DFT results

The (100) surface of tetragonal Mg3MnO4 (I4/mmm) (6.4 Å film) was studied in r²SCAN+rVV10 (remark: not the ground state), where its largest on-site spin moment equals 4.315 μ_B.
Within GGA-PBEsol, the point defect N_O in scheelite-type CaMoO4 (12.5% N) (remark: doubtful: two programs disagree under PBEsol) is found to have a largest on-site spin moment of 0.463 μ_B.
When RbUO3 (Pm-3m) is measured, the ordered moment is 0.2 μB (for U, roughly, at a low temperature, by neutron diffraction, on a powder). Within LDA+U, RbUO3 (Pm-3m) is found to have a largest on-site spin moment of 0.856 μ_B.
The (100) surface of LuVO3 perovskite (11.1 Å film) was studied in GGA-PBEsol (remark: doubtful: the result may have an error that comes from the set-up or the analysis), where its largest on-site spin moment equals 1.521 μ_B.